Computed values

Q: What does PET-OMat-S (machine-learned potential) give for Cu8Ga (space group I4/mmm)?
A: The shear modulus (Hill average) is 45.25 GPa, the Young's modulus (Hill average) is 122.0 GPa, the elastic constant C11 is 214.7 GPa, the elastic constant C12 is 71.78 GPa, the elastic constant C13 is 117.4 GPa and the elastic constant C33 is 165.9 GPa.

Q: What does PBEsol give for HfZrGe2As2 (space group P4mm, no. 99)?
A: The volume is 18.2 Å³ per atom.

Task: estimate the PET-OMAD-S (machine-learned potential) result for AgAu3In8 (space group Pm-3m, no. 221).
Answer: volume 23.3 Å³ per atom

Task: estimate the r²SCAN+SOC result for Nb3TiCN3 (space group P4mm).
Answer: density of states within about 0.2 eV of the Fermi level 0.435 states/eV per atom

Task: estimate the r2SCAN result for LaCu2Pt3 (space group Cmmm, no. 65).
Answer: resistivity at 300 K 17.2 μΩ cm

Task: estimate the mBEEF result for BeCd3SeTe3 (space group Amm2, no. 38).
Answer: volume 30.3 Å³ per atom

Task: estimate the PBEsol result for BeHg3S2Se2 (space group Fmm2, no. 42) ((001) in-plane biaxial strain of +2%).
Answer: lowest optical phonon at the zone centre (negative if imaginary) 25.07 cm⁻¹

Task: estimate the HSE06 result for chalcopyrite ZnGeSb2.
Answer: theoretical band gap 0.49 eV

Q: What does PBEsol give for BaMnRhP2 (space group I-4m2, no. 119)?
A: The lowest optical phonon at the zone centre (negative if imaginary) is 89.42 cm⁻¹.

Q: What does r2SCAN give for CdHg3S4 (space group P-43m)?
A: The highest zone-centre vibration of the computed cell is 279.5 cm⁻¹ and the energy of mixing from CdS and HgS in the F-43m structure is 2.943 meV/atom.

Task: estimate the WC result for BaRuAs (space group P4/nmm, no. 129).
Answer: density of states within about 0.2 eV of the Fermi level 0.667 states/eV per atom

Q: What does PBEsol give for CsY2TlSe4 (space group P-6m2) (-1% uniaxial strain along [0001]) (remark: without LO-TO splitting)?
A: The highest zone-center phonon frequency is 223 cm⁻¹.

Q: What does rev-vdW-DF2 give for COTe (space group R3m, no. 160) (remark: doubtful: two programs disagree under rev-vdW-DF2)?
A: The volume is 26.8 Å³ per atom.

Task: estimate the PBEsol result for LuFeO3 (space group R-3c, no. 167).
Answer: density of states within about 0.4 eV of the Fermi level 0.665 states/eV per atom, spin polarisation near the Fermi level -54.80 % and largest spin moment on one atom 2.056 μB
Experiment gives LuFeO3 (P63cm) an ordered moment of 2.84 μB (for Fe, at 6 K, by neutron diffraction, on a bulk sol-gel sample).

Q: What does MACE-MPA-0 (machine-learned potential) give for Cd2Hg2STe3 (space group R3m, no. 160)?
A: The lowest optical phonon at the zone centre (negative if imaginary) is 18.23 cm⁻¹.

Task: estimate the DSH result for TlFeB2O6 (space group R-3, no. 148) (in the InFeB2O6 lattice).
Answer: net magnetic moment 0.50 μB per atom

Q: What does optB88-vdW give for GeIn2S2Te2 (space group R3m, no. 160)?
A: The density of states within about 0.2 eV of the Fermi level is 0.314 states/eV per atom.

Task: estimate the HSE06 result for CoPtSi4 (space group P4/mmm, no. 123) (under 12 GPa pressure).
Answer: theoretical band gap 0.00 eV

Task: estimate the rSCAN result for rock-salt zirconium mononitride (space group Fm-3m, no. 225) (+4.5% [001]/[110] shear strain).
Answer: density of states within about 0.2 eV of the Fermi level 0.316 states/eV per atom, mean Fermi velocity 10.33 10⁵ m/s and shear stress 5.336 GPa

Q: What does r2SCAN give for zinc-blende SiGe ((110) in-plane biaxial strain of -1.2%)?
A: The density is 4.001 g/cm³, the mean distance to the nearest neighbour is 2.379 Å, the shortest distance from Ge to its first shell of neighbours is 2.379 Å, the longest distance from Ge to its first shell of neighbours is 2.393 Å and the strain normal to the (110) plane is 0.543 %.

Task: estimate the DD-r²SCANH result for CsLaCdTe3 (space group Cmcm, no. 63).
Answer: theoretical band gap 3.04 eV

Task: estimate the PBEsol+SOC result for lithium arsenide (space group Pm-3n, no. 223).
Answer: theoretical band gap 0.79 eV

Task: estimate the PBEsol result for TaW2MoN4 (space group Amm2).
Answer: lowest optical phonon at the zone centre (negative if imaginary) 96.35 cm⁻¹, electron-phonon coupling constant λ 1.094 and electrons' mean free path at 300 K 2.877 nm

Task: estimate the r2SCAN result for BaSnO3 (space group Cmcm).
Answer: density 6.939 g/cm³, mean distance to the nearest neighbour 2.222 Å, lattice constant a 3.251 Å, lattice constant b 11.32 Å, lattice constant c 7.905 Å and mean distance from Ba to its 8 nearest neighbours 2.743 Å
In the lab, BaSnO3 (Pm-3m) shows a density of 7.23 g/cm³ (calculated from lattice parameter).